[DFT-LDA] barium disilicide (space group No. 212) (remark: doubtful: it includes the strain energy of another functional's geometry): formation energy = -0.50 eV atom⁻¹ [measured: BaSi2 (Pnma): formation enthalpy = -36.6 kcal/mol (298 K)]
[PET-OMAD-S (machine-learned potential)] AuAg2Bi4 (space group No. 12): formation energy = 0.01 eV atom⁻¹
[DFT (PBEsol)] MgMn4Se2Te3 (space group No. 119), FM spin arrangement: formation energy = -0.17 eV atom⁻¹
[SevenNet-0 (machine-learned potential)] In2Sn7 (space group No. 162): formation energy = 0.01 eV atom⁻¹
[SevenNet-0 (machine-learned potential)] Sc4Ag2NiAl (space group No. 166): formation energy = -0.41 eV atom⁻¹
[PET-OMat-S (machine-learned potential)] MnPd2Al (space group No. 123) (remark: not the ground state): formation energy = -0.57 eV atom⁻¹
[r2SCAN meta-GGA] Sc2CoAgAl4 (space group Amm2): formation energy = -0.45 eV atom⁻¹
[SevenNet-l3i5 (machine-learned potential)] Ca2PbO4 (space group I4/mmm): formation energy = -1.90 eV atom⁻¹
[PET-MAD-S 1.6+D3(BJ) (machine-learned potential)] HCl3 (space group No. 11): formation energy = -0.37 eV atom⁻¹
[DFT (PBEsol)] MgRu4Ga3 (space group No. 166): formation energy = -0.21 eV atom⁻¹
[DFT-LDA] Zr2SnSSe5 (space group Cm) (remark: doubtful: it includes the strain energy of another functional's geometry): formation energy = -0.99 eV atom⁻¹
[MACE-MPA-0 (machine-learned potential)] PbHfSe3 (space group No. 38): formation energy = -0.86 eV atom⁻¹
[MS-B86bl] Ca3Cd2Ge4 (space group C2/m) (remark: doubtful: it includes the strain energy of another functional's geometry): formation energy = -0.44 eV atom⁻¹
[HSE06 hybrid DFT] Au2NiSn (space group P4/nmm) (remark: doubtful: it relaxed to a cell whose proportions differ from the given one's by over 8%): formation energy = -0.08 eV atom⁻¹
[DFT-LDA] YRu2GeP (space group No. 107) (remark: doubtful: it includes the strain energy of another functional's geometry): formation energy = -0.94 eV atom⁻¹
[WC] iron monoaluminide (space group No. 221) (remark: doubtful: it includes the strain energy of another functional's geometry): formation energy = -0.30 eV atom⁻¹ [measured: formation enthalpy = -50 kJ/mol (thermochemical measurement)]
[DFT (PBEsol)] YLuFe2CGe2 (space group No. 8): formation energy = -0.68 eV atom⁻¹
[DFT (PBEsol)] Si3CO8 (space group No. 5): formation energy = -2.34 eV atom⁻¹
[optB88-vdW] Ag2CdBr2I2 (space group No. 1): formation energy = -0.76 eV atom⁻¹
[PET-OMat-S (machine-learned potential)] In6AlN7 (space group No. 139): formation energy = 0.12 eV atom⁻¹
[rMS-RPBEl] Ca2ZnO3 (space group No. 164): formation energy = -2.19 eV atom⁻¹
[PET-OMAD-S (machine-learned potential)] ordered Hf0.5Zr0.5SnAs (space group No. 99): formation energy = -0.57 eV atom⁻¹
[AM05] Sr4Zn (space group No. 139) (remark: doubtful: it includes the strain energy of another functional's geometry): formation energy = -0.04 eV atom⁻¹
[r2SCAN+rVV10] Ca5Ga4Sn (space group No. 123): formation energy = -0.52 eV atom⁻¹
[r2SCAN meta-GGA] Pd5AuCd2 (space group I4/mmm): formation energy = -0.29 eV atom⁻¹
[r2SCAN meta-GGA] SrMg4O5 (space group C2/m) (remark: doubtful: it includes the strain energy of another functional's geometry): formation energy = -2.81 eV atom⁻¹
[DFT (PBEsol)] Ba2SrTi3O9 (space group Cm): formation energy = -3.27 eV atom⁻¹
[SevenNet-l3i5 (machine-learned potential)] CuAgSn6 (space group No. 148): formation energy = 0.07 eV atom⁻¹
[DFT (PBEsol)] Cu3Co4Si (space group No. 139): formation energy = -0.01 eV atom⁻¹
[r2SCAN+rVV10] C22H12Se4 (space group No. 2): formation energy = 0.09 eV atom⁻¹
[SevenNet-l3i5 (machine-learned potential)] ordered Ba0.5Sr0.5ZrO3 (space group No. 121): formation energy = -3.23 eV atom⁻¹
[revTPSS] Ag2RuBr6 (space group No. 148) (remark: doubtful: it includes the strain energy of another functional's geometry): formation energy = -0.30 eV atom⁻¹